Tl<sub>2</sub>SiF<sub>6</sub> (space group Fm-3m) by hybrid DFT (HSE06) => computed least direct gap 6.12 eV
CsCrI<sub>3</sub> (space group Pbcn) by r2SCAN+rVV10 => computed least direct gap 0.58 eV
CsFe<sub>2</sub>O<sub>4</sub> (space group P-1) by r2SCAN+U => computed least direct gap 0.57 eV
BaSrYPaO<sub>6</sub> (space group R3) by DFT (r2SCAN) => computed least direct gap 3.88 eV
Sr<sub>2</sub>CaSnSe<sub>4</sub> (space group Cmmm) by r2SCAN+rVV10 => computed least direct gap 2.14 eV
Li2OsVO6 (space group R3) by DFT (r2SCAN) => computed least direct gap 0.59 eV
PbPoS<sub>3</sub> (space group Pnma) by hybrid DFT (HSE06) => computed least direct gap 1.38 eV
inverse spinel Cd<sub>2</sub>SnO<sub>4</sub> (space group Imma) by DFT (r2SCAN) => computed least direct gap 0.86 eV
PbLu<sub>2</sub>Se<sub>4</sub> (space group I4<sub>1</sub>/amd) by HSE06+D3 => computed least direct gap 2.42 eV, density 7.75 g/cm³, energy above competing phases 85 meV/atom; vs lab value: PbLu2Se4 (orthorhombic, Pnma): density = 7.8206 g/cm³ (calculated from X-ray cell)
LiBaBi (space group Pnma) by hybrid DFT (HSE06) => computed least direct gap 0.94 eV
CsMn<sub>4</sub>AsSe<sub>3</sub> (space group Amm2) by hybrid DFT (HSE06) => computed least direct gap 2.52 eV, density 3.83 g/cm³
CsAsO3 (space group Pbcm) by hybrid DFT (HSE06) => computed least direct gap 5.16 eV
Fr<sub>2</sub>CuIr(CN)<sub>6</sub> (space group Fm-3m) by hybrid DFT (HSE06) => computed least direct gap 3.40 eV
TlTaO<sub>3</sub> (space group Fd-3m) by hybrid DFT (HSE06) => computed least direct gap 1.99 eV
TlCrSnS4 (space group Pm) by r2SCAN+rVV10 => computed least direct gap 1.49 eV
NiFeVO5 (space group C2/c) by DFT (r2SCAN) => computed least direct gap 1.20 eV
AlBO<sub>3</sub> (space group C2/m) by hybrid DFT (HSE06) => computed least direct gap 8.16 eV
hexagonal YPO<sub>4</sub> by hybrid DFT (HSE06) => computed least direct gap 7.26 eV; vs lab value: YPO4 (I41/amd): optical gap = 8.55 eV (powder, 7 K, exciton peak in VUV luminescence excitation spectrum)
Rb<sub>5</sub>I<sub>4</sub>Br (space group P-6m2) by hybrid DFT (HSE06) => computed least direct gap 4.79 eV
CsNa2Pb2Cl7 (space group P4/mmm) by hybrid DFT (HSE06) => computed least direct gap 2.74 eV
elpasolite Cs<sub>2</sub>NaYF<sub>6</sub> (space group Fm-3m) by hybrid DFT (HSE06) => computed least direct gap 9.12 eV, density 4.31 g/cm³, energy above competing phases -18 meV/atom
Bi<sub>2</sub>O<sub>3</sub> (space group Fd-3m) by hybrid DFT (HSE06) => computed least direct gap 4.11 eV; vs lab value: Bi2O3 (β, tetragonal, P-421c): band gap = 2.58 eV
Cs2SnO2Se (space group Cmcm) by hybrid DFT (HSE06) => computed least direct gap 3.16 eV
ZrI<sub>3</sub> (space group C2/c) by hybrid DFT (HSE06) => computed least direct gap 1.21 eV